Computed values

Crystal	Symmetry	System	experiment	Theory	Remark	Average volume per atom [A^3/atom]
gold tin germanide (Au6SnGe)	Pmm2, No. 25	-0.8% (001) biaxial strain	-	PET-MAD-S 1.6 (machine-learned potential)	doubtful: it relaxed to a cell whose proportions differ from the given one's by over 8%	18.4
argutite (germanium dioxide)	-	-	volume = 9.23 Å³/atom (diffraction)	rigid-ion Morse (force field)	-	9.4
B1 scandium nitride	-	-	volume = 11.46 Å³/atom (diffraction)	GGA-PBEsol	-	11.1
W3SeO12	Pmm2, No. 25	-	-	r²SCAN	-	13.4
intermetallic CaMnPb2	I4/mmm, No. 139	-	-	GGA-PBE	not the ground state	27.1
tin chromium oxide (SnCrO3)	P21/m, No. 11	-	-	PBE+U	-	11.6
Au2Bi2PNCl2	R3m, No. 160	at p = 1.5 GPa	-	rVV10	-	24.0
Na2SeO	P31m, No. 157	-	-	GGA-PBEsol	-	19.2
B20 cobalt monosilicide	-	-	-	LDA	-	10.4
intermetallic MnFeNi6	P4/mmm, No. 123	-2.25% (110) biaxial strain	-	PET-OMat-S (machine-learned potential)	-	10.8
intermetallic PtFeNi6	Cmmm, No. 65	-	-	GGA-PBEsol	-	11.2
lead hafnium tin sulfide (Pb3HfSn2S9)	Cmmm, No. 65	-	-	GGA-PBEsol	-	24.8
intermetallic NbCo2	Fd-3m, No. 227	-	volume = 12.95 Å³/atom (diffraction)	SevenNet-0 (machine-learned potential)	-	12.8
silver copper antimonide (AgCu5Sb2)	Amm2, No. 38	-2% (001) biaxial strain	-	GGA-PBE	-	16.1
Sn2Si4C5Ge	Pm, No. 6	under uniaxial strain of +1.2% in the [100] direction	-	r²SCAN	-	13.3
Cr3FeO6	R3	-3% biaxial strain in the (0001) plane	-	GGA-PBE	-	9.6